Calculated properties

Fr2KScBr2Cl4 (I4/mmm)
functional: r²SCAN
mean electronic relative permittivity: 2.783
long-wavelength refractive index (mean over directions): 1.668
birefringence (extraordinary less ordinary index): 0.017

Hf3TaP (#221)
functional: SOGGA
energy of formation: -0.01 eV/atom

PtCu3Ag2 (#164)
functional: OFR2
volume: 13.9 Å³/atom

L12 MnNi3
functional: HISS
volume: 11.6 Å³/atom
experimental value: volume = 11.60 Å³/atom (diffraction)

BeHgZnTe3 (#44)
functional: HSE12s
computed band gap: 1.72 eV

AsTaO4 (#36)
functional: SevenNet-0+D3(BJ) (machine-learned potential)
volume: 13.0 Å³/atom

CaZn2In (#123), in the unit cell of CaAu2In
functional: r²SCAN
lowest optical phonon at the zone centre (negative if imaginary): 28.26 cm⁻¹

Mg3Pd3Zn2 (#71)
functional: HISS
remark: doubtful: it relaxed to a cell whose proportions differ from the given one's by over 8%
volume: 15.6 Å³/atom

PbCaS2 (R-3m)
functional: WC
bulk modulus: 61 GPa

NbTi2InB (P4/mmm)
functional: HISS
remark: without LO-TO splitting
top optical phonon: 726 cm-1

HfSi2O6 (#8)
functional: MACE-MPA-0 (machine-learned potential)
lowest optical phonon at the zone centre (negative if imaginary): 146.4 cm⁻¹

GaAlSb2S6 (#160)
functional: HSE06+D3(BJ)
energy of formation: -0.64 eV/atom